DFT results

crystal, symmetry, system, theory, remark, result, expt.
LiNbO3-type zinc metastannate, -, uniaxial [112̄0] strain of -1%, MACE-MPA-0 (machine-learned potential), -, volume 11.7 Å³ per atom, -
monoclinic ordered Ga₀.₇₅Al₀.₂₅N, "Pm, no. 6", (001) in-plane biaxial strain of -1.5%, DFT-PBE, -, longest distance from Al to its first shell of neighbours 1.904 Å; strain normal to the (001) plane 0.924 %, -
orthorhombic LiLaMgP₂, "Pmmm, no. 47", -, DFT-PBE, -, density 4.002 g/cm³; mean distance to the nearest neighbour 2.622 Å; lattice constant a 4.102 Å; lattice constant b 4.104 Å; lattice constant c 5.721 Å; mean distance from the Mg site to its 8 nearest neighbours 2.781 Å, -
SnWSe5, I4mm, -, DFT-PBE, -, density of states within about 0.2 eV of the Fermi level 0.413 states/eV per atom, -
KMnO2, I-42d, -, DFT-PBE, -, theoretical band gap 0.00 eV, -
wurtzite zinc oxide, "P6₃mc, no. 186", "uniaxially strained by +1.6% along [11̄00], zero transverse strain", DFT (LDA), -, theoretical smallest direct gap 0.635 eV, "unstrained ZnO (P63mc): band gap = 3.37 eV (powder, 10 K, photoluminescence)"
Bi2O2BrI, P4mm, -, MACE-MPA-0+D3(BJ) (machine-learned potential), without LO-TO splitting, highest zone-center phonon frequency 454 cm⁻¹, -
LaYCu2Sb4, P4mm, +2.4% biaxial strain in the (110) plane, r²SCAN+rVV10, doubtful, energy relative to the unstrained cell 12.54 meV/atom, -